r2SCAN meta-GGA run on La₂PdCuSi₄ [Amm2] finished: calculated band-gap energy = 0.00 eV
DFT (PBEsol) run on TlCdCrF6 [P312] finished: heat of formation = -2.28 eV per atom
DFT (PBEsol) run on Be₃PbS₄ [P4̄3m] (remark: doubtful: the cell is unstable against strain in DFT) finished: C11 = 95.32 GPa, C12 = 57.94 GPa, C44 = -23.59 GPa
HSE06 hybrid DFT run on TiPt₃Ag₂ [Cmmm] (remark: without LO-TO splitting) finished: top zone-centre optical mode = 233 1/cm
DFT (PBEsol) run on ordered Hf₀.₅Zr₀.₅O₂ [Cmmm] finished: bulk modulus B0 = 220 GPa
HSE06 hybrid DFT run on Pb2Hf7O16 [R-3] finished: a-axis length = 6.355 Å, lattice parameter c = 26.76 Å, ρ = 10.22 g/cc, mean nearest-neighbour distance = 2.107 Å, smallest first-neighbour distance of oxygen = 2.026 Å, longest O–X distance (X = first-shell neighbor) = 2.746 Å
optB88-vdW run on tetragonal U₃Si, (100) biaxial strain, ε = +2.4% finished: density of states within about 0.2 eV of the Fermi energy = 2.346 states/eV per atom
HSE06 hybrid DFT run on AlPd₂Cu [P4/mmm] finished: V/N = 13.7 Å^3/atom
PET-OMat-S (machine-learned potential) run on In₇GaAs₄Sb₄ [Pm] finished: V/N = 32.2 Å^3/atom
r2SCAN meta-GGA run on InAl₃SbAs₃ [P3m1], (0001) biaxial strain, ε = -2% finished: hole effective mass mh* harmonically averaged over directions = 0.256 m_e, energy difference ΔE with respect to the unstrained lattice = 9.757 meV atom⁻¹, mean biaxial stress (tension positive) = -3.104 GPa
HSE06 hybrid DFT run on MgAl₂Nb₆C₃ [Cm], ordered, space group Cm, 67% unlike pairs finished: calculated band-gap energy = 0.00 eV
PET-OMat-S (machine-learned potential) run on MoCo₄Ga₃ [P4/mmm] finished: heat of formation = -0.20 eV per atom
HSE06 hybrid DFT run on Mn4Pt2LiCu [C222] finished: magnetization M = 0.03 Bohr magnetons per atom
HISS run on NbPd [P4/nmm] finished: frequency of the lowest Γ-point optical mode (negative values denote imaginary frequencies) = 148.1 1/cm
PET-OMat-S (machine-learned potential) run on HfZr₄Zn [P4/mmm] finished: GH = 39.44 GPa, E_VRH = 103.3 GPa, C11 = 138.8 GPa, C12 = 55.74 GPa, C13 = 75.79 GPa, C33 = 122.0 GPa
PET-OMat-S (machine-learned potential) run on Zn₆CTeCl₆ [P4/mmm] finished: heat of formation = -0.46 eV per atom
r2SCAN+D3(BJ) run on C₈H₁₄O₄ [P1], biaxially strained by +1% in the (010) plane, cell otherwise fixed (remark: doubtful) finished: electron effective mass m* = 6.85 m_e
DFT (PBEsol) run on ordered PbSe₀.₅S₁.₅ [Pma2] finished: heat of formation = -0.33 eV per atom
HSE06 hybrid DFT run on Na3Ba3Sb2Bi [P-62m], +3.6% shear strain between [11-20] and [0001] finished: mean nearest-neighbour distance = 3.362 Å, smallest first-neighbour distance of bismuth = 3.225 Å, longest Bi–X distance (X = first-shell neighbor) = 3.602 Å
DFT-LDA run on Sn₃S₂Se₄ [P3m1] finished: electron effective mass m* = 0.33 m_e
HSE06 hybrid DFT run on KAg₂TlSe₂ [P3̄m1] finished: V/N = 27.4 Å^3/atom
rVV10 run on C6H8Al2O4 [P-1] finished: GH = 9.94 GPa, E_VRH = 26.20 GPa, Voigt-Reuss-Hill Poisson ratio ν_VRH = 0.317
rev-vdW-DF2 run on Ga₅H₉ [I4mm], under an applied pressure of 2 GPa finished: strong-absorption edge at α = 10 × 10⁴ cm⁻¹ = 2.361 eV, power reflection coefficient at 589 nm = 25.65 %, n at 589 nm = 3.050, imaginary refractive index (589 nm) = 0.075, n at 193 nm = 1.687, imaginary refractive index (193 nm) = 1.519
HSE06 hybrid DFT run on CuScS2 [P-4m2] finished: calculated smallest direct gap = 3.102 eV, median optical excitation energy = 6.024 eV [experimental value: CuScS2 (P3m1): smallest direct gap 2.3 eV (optical absorption)]